Computed values

BiKTe<sub>2</sub> (No. 166), -0.8% biaxial strain parallel to (0001) / GGA-PBE (remark: doubtful) / static dielectric constant: 32.0
MgAl2O4 spinel (Fd-3m) / GGA-PBEsol / static dielectric constant: 8.2 [measured: static permittivity = 8.25 (spinel, 0.03 K, coplanar waveguide resonator frequencies)]
alpha-AlLiO<sub>2</sub> (No. 166), at a pressure of 12 GPa / GGA-PBE / static dielectric constant: 9.8
PbSi9 (I-4) / GGA-PBE (remark: doubtful) / static dielectric constant: 16.0
tetragonal perovskite TiSnO<sub>3</sub> / GGA-PBEsol / static dielectric constant: 66.8
InAgCs<sub>2</sub>Cl<sub>6</sub> double perovskite / GGA-PBE (remark: doubtful) / static dielectric constant: 11.3
AlN, +0.8% [11-20] uniaxial strain / GGA-PBEsol / static dielectric constant: 8.7 [measured: unstrained AlN (hexagonal, P63mc): static permittivity = 9.1]
trigonal K<sub>2</sub>GeF<sub>6</sub>, +1.5% [0001] uniaxial strain, lateral dimensions fixed / GGA-PBEsol / static dielectric constant: 8.2
AlCuCl<sub>4</sub> (No. 112), +1% [001] uniaxial strain / GGA-PBEsol / static dielectric constant: 4.7
2H-ZnSe / GGA-PBEsol (remark: doubtful) / static dielectric constant: 10.0 [measured: ZnSe (F-43m): static permittivity = 9.2 (300 K)]
CuAu-ordered Ga<sub>0.5</sub>Al<sub>0.5</sub>N / GGA-PBE / static dielectric constant: 9.6
MoNa<sub>2</sub>O<sub>4</sub> (No. 227), +2% biaxial strain parallel to (001) / GGA-PBEsol / static dielectric constant: 7.2 [measured: unstrained MoNa2O4 (α, Fd-3m): static permittivity = 4.1 (ceramic, at 13.394 GHz, sintered at 660 °C)]
SnZrBa<sub>2</sub>O<sub>6</sub> (No. 123), +3.6% biaxial strain parallel to (110) / GGA-PBEsol / static dielectric constant: 65.6
AlAsO<sub>4</sub> (No. 82) / GGA-PBE / static dielectric constant: 4.3
anti-CdCl2-type Cs<sub>2</sub>O, -1.2% biaxial strain parallel to (0001) / r²SCAN / static dielectric constant: 11.1
ScAl<sub>2</sub>N<sub>3</sub> (No. 156), constrained to the Al<sub>2</sub>GaN<sub>3</sub> lattice / GGA-PBEsol / static dielectric constant: 10.0
ordered Ba<sub>0.5</sub>Sr<sub>0.5</sub>O (No. 166), -4.5% biaxial strain parallel to (0001) / GGA-PBE (remark: doubtful) / static dielectric constant: 27.8
MgSe (P63mc) / r2SCAN+D4 / static dielectric constant: 6.6
ordered Mg<sub>0.5</sub>Zn<sub>0.5</sub>O (No. 156) / GGA-PBE / static dielectric constant: 7.9
ordered Sn<sub>0.5</sub>GeSi<sub>1.5</sub>N<sub>4</sub> (No. 6) / r²SCAN / static dielectric constant: 10.0
Sr<sub>2</sub>BN<sub>2</sub>Br (No. 166), under biaxial strain of -3% in the (0001) plane, other dimensions fixed / GGA-PBEsol / static dielectric constant: 7.2
hexagonal La<sub>2</sub>O<sub>2</sub>S, under biaxial strain of +1.5% in the (0001) plane, other dimensions fixed / GGA-PBE (remark: doubtful) / static dielectric constant: 19.3
TiBa<sub>2</sub>O<sub>4</sub> (No. 139), constrained to the Sr<sub>2</sub>TiO<sub>4</sub> lattice / GGA-PBEsol / static dielectric constant: 38.8
SnSi2C3 (Cmc21) / GGA-PBEsol / static dielectric constant: 12.1
ordered KCl<sub>0.8</sub>I<sub>0.2</sub> (No. 166), at a pressure of 4 GPa / GGA-PBEsol / static dielectric constant: 4.3
B3 BeSe, under +1.5% shear between [110] and [001] / GGA-PBEsol / static dielectric constant: 7.7
ordered Hf<sub>0.75</sub>Zr<sub>0.25</sub>O<sub>2</sub> (No. 38) / GGA-PBEsol (remark: doubtful) / static dielectric constant: 58.0
β-BeO, under biaxial strain of +2% in the (001) plane, other dimensions fixed / GGA-PBE / static dielectric constant: 7.6 [measured: unstrained BeO (P63mc): static permittivity = 6.7 (at 1 GHz)]
ZrPtGe (F-43m) / GGA-PBE / static dielectric constant: 21.4
ordered Sc<sub>0.5</sub>Al<sub>0.5</sub>N (No. 156) / GGA-PBEsol / static dielectric constant: 11.7
LiYOSe (No. 156) / GGA-PBE / static dielectric constant: 12.3
Ruddlesden-Popper PbBa<sub>2</sub>O<sub>4</sub> / GGA-PBEsol / static dielectric constant: 30.3